Calculated properties

Hf7Sn8VF48 in I4/mmm | r2SCAN0 | mean atomic volume: 21 Å3/atom
TlBiO3 in R3c | DFT (r2SCAN) | mean atomic volume: 16 Å3/atom
Fe4AlGe in P3m1 | DFT (r2SCAN) | mean atomic volume: 12 Å3/atom
Hf2Nb2Rh in No. 139 | DFT (r2SCAN) | mean atomic volume: 18 Å3/atom
BaCuSn2 in No. 63 | DFT (r2SCAN) | mean atomic volume: 27 Å3/atom
LuTa7O19 in P-6c2 | hybrid DFT (HSE06) | mean atomic volume: 12 Å3/atom
Bi2O2(TeO3) in Aem2 | HSEsol | mean atomic volume: 16 Å3/atom; vs experimental value: volume 16.48 Å³/atom (diffraction)
KMgBO3 in No. 198 | DFT (r2SCAN) | mean atomic volume: 13 Å3/atom; vs experimental value: volume 13.30 Å³/atom (295 K, diffraction)
MgSc2O4 in No. 227, NM calculation | r2SCAN+U+rVV10 | mean atomic volume: 12 Å3/atom
La8Te2S2I5 in No. 164 | r2SCAN+rVV10 | mean atomic volume: 33 Å3/atom
PrNi3Ge2 in No. 12 | DFT (r2SCAN) | mean atomic volume: 16 Å3/atom
AgCuZnSnTe4 in No. 82 | r2SCAN+rVV10 | mean atomic volume: 30 Å3/atom
rock-salt manganese(II) telluride | DFT (r2SCAN) | mean atomic volume: 25 Å3/atom; vs experimental value: volume 26.73 Å³/atom (diffraction)
MgSn7Nb8O28 in No. 5 | r2SCANh | mean atomic volume: 14 Å3/atom
MAX-phase Mn2GaC | r2SCAN+rVV10 | mean atomic volume: 11 Å3/atom
GdCuBr in No. 164 | r2SCAN+rVV10 | mean atomic volume: 25 Å3/atom